DFT results

Q: What does LDA give for BaSnBi2 (Cmcm)?
A: The formation energy is -0.53 eV per atom.

Q: What does DD-r2SCANH give for In2PbCl2Br2 (C2/m) (+2.4% biaxial strain in the (001) plane, other dimensions held)?
A: The calculated energy band gap is 3.13 eV.

Task: estimate the HSE06 result for NiTe2O6F2 (P-3).
Answer: highest spin moment of any atom 1.688 Bohr magnetons

Q: What does BEEF-vdW give for ordered Mg0.25Cd0.75Po (P-43m) (remark: without LO-TO splitting)?
A: The highest-frequency Γ mode without LO–TO splitting is 214 cm^-1.

Q: What does r2SCAN give for ordered Fe3Al2.5Ga1.5 (Pm) (remark: doubtful)?
A: The volumetric mass density is 5.917 g/cm³, the average nearest-neighbor distance is 2.441 Å, the a is 6.828 Å, the b is 4.150 Å, the c-axis lattice parameter is 7.225 Å and the lattice parameter β (conventional cell) is 111.4 degrees.

Q: What does HSE06 give for AlGaTe3 (Pmm2)?
A: The calculated lowest direct bandgap is 1.195 eV and the harmonic mean of the directional hole effective masses is 0.597 m0.

Task: estimate the HSE06+D3 result for xenon (P63/mmc).
Answer: mean atomic volume 72.3 Å³/atom

Task: estimate the SevenNet-0+D3(BJ) (machine-learned potential) result for Ca2ZnO3 (P-3m1).
Answer: bulk elastic modulus 126 GPa

Q: What does PET-OMat-S (machine-learned potential) give for MgBe3Te4 (P-43m)?
A: The formation energy is -0.44 eV per atom.

Q: What does r2SCAN give for Au8Ba2Bi3Sb (Pm) (remark: doubtful: it includes the strain energy of another functional's geometry)?
A: The formation energy is -0.30 eV per atom.

Q: What does r2SCAN+rVV10 give for Ca2MnSbO6 (C2/m) (remark: not the ground state)?
A: The mean atomic volume is 11.7 Å³/atom.

Q: What does LDA give for Zn2Al2S2Se3 (P-3m1)?
A: The mean atomic volume is 20.2 Å³/atom.

Task: estimate the PET-MAD-S 1.6 (machine-learned potential) result for Tl3PoF (Pm-3m).
Answer: formation energy -0.90 eV per atom

As measured, unstrained Se0.5Te0.5 (alloy, P3121) has an optical gap of 0.75 eV (approximate, nominal composition, optical absorption).
Task: estimate the rev-vdW-DF2 result for TeSe (P1) (uniaxial [100] strain of +0.5%) (remark: doubtful: it relaxed to a cell whose proportions differ from the given one's by over 8%).
Answer: calculated energy band gap 0.20 eV

Task: estimate the r2SCAN result for Nb5In11 (P4mm).
Answer: volumetric mass density 8.725 g/cm³, average nearest-neighbor distance 2.962 Å, a 4.189 Å, c-axis lattice parameter 18.74 Å and average Nb-site bond length (12 nearest neighbors) 3.071 Å

Task: estimate the BEEF-vdW result for La2AsSe (Fmmm).
Answer: electronic DOS in a window of about ±0.4 eV centered on the Fermi energy 0.536 states/eV per atom and relative energy vs. Pmmn ordering -1.818 meV/atom

When unstrained CaSnO3 (R-3) is measured, the volume is 13.29 Å³/atom (diffraction).
Q: What does PBEsol give for calcium metastannate (R-3) (-3% equibiaxial strain in (0001))?
A: The mean atomic volume is 12.9 Å³/atom.

Q: What does DD-r2SCANH give for C12H10Cl2ZnN2O4 (P-1) (at the lattice parameters of C12H10Cl2HgN2O4)?
A: The calculated energy band gap is 5.70 eV.

Task: estimate the PBEsol result for InGaAl2P2SbAs (Cm).
Answer: calculated energy band gap 0.00 eV

Q: What does PET-OMat-S (machine-learned potential) give for CoPtZrSi2 (F222)?
A: The bulk elastic modulus is 175 GPa.

Q: What does r2SCAN give for Cu2AsCl (P3m1) (under an applied pressure of 4.5 GPa)?
A: The volume change is -5.494 %.

Q: What does LDA give for HfFe4Cu (F-43m)?
A: The electronic DOS in a window of about ±0.2 eV centered on the Fermi energy is 0.957 states/eV per atom, the spin polarization ratio near the Fermi energy is 6.70 % and the highest spin moment of any atom is 1.308 Bohr magnetons.

Task: estimate the PET-OMat-S (machine-learned potential) result for KInBiH (P3m1).
Answer: bulk elastic modulus 20 GPa

Q: What does SevenNet-l3i5 (machine-learned potential) give for Y3TiO (Pm-3m)?
A: The mean atomic volume is 21.0 Å³/atom.